r²SCAN gives elpasolite-type (NH4)2NaVF6 a V/N of 8.1 Å^3/atom. GGA-PBE predicts that holmium orthotantalate in P2/c has a ρ of 9.12 g/cm3 and a signed distance to the hull of all other phases (positive above) of -57 meV per atom. r2SCAN+U gives CrNbOF5 in P1 a ρ of 3.48 g/cm3 and a signed distance to the hull of all other phases (positive above) of 17 meV per atom. r2SCAN+U predicts that MnV4O5 in Cm has a ρ of 5.14 g/cm3, a signed distance to the hull of all other phases (positive above) of 158 meV per atom and a total density of states (TDOS) at EF of 0.08 per eV per atom. r²SCAN predicts that Pt2Sn3Sb3 in R-3 has an upper edge of the occupied d band of -2.27 eV. r²SCAN predicts that GdZrReB6 in Pmma has a largest atomic magnetic moment of 6.96 μB, a Js of 0.86 T, an abs(P(EF)) of 0.0 % and a magnetic energy difference ΔE = E_other − EFM (lowest-energy other order) of 1 meV per magnetic atom. r²SCAN predicts that HfFe2P2 in I4/mmm has a net spin moment of 0.00 μB per atom. r²SCAN gives nickel monosulfide in P42/mmc a V/N of 15.6 Å^3/atom. In the lab, NiS (R3m) shows a volume of 13.96 Å³/atom (diffraction). r²SCAN gives TcRhGeAs in P21/m a V/N of 15.2 Å^3/atom. PBEsol+DMFT at 600 K with a fixed double counting, paramagnetic gives Mn5Fe4Si3 in P-3m1 (double counting: fixed, kelvin: 600) a gap in the paramagnetic DMFT spectral function of 0.0 eV, a largest long-lived local moment along one axis in paramagnetic DMFT of 2.7 μB and a largest DMFT instantaneous on-site magnetic moment (z component) of 3.04 μB. r2SCAN+rVV10 gives delta-AuSn a net spin moment of 0.00 μB per atom. r²SCAN predicts that FePd2Au in I4/mmm has an E_form of -0.14 eV/atom.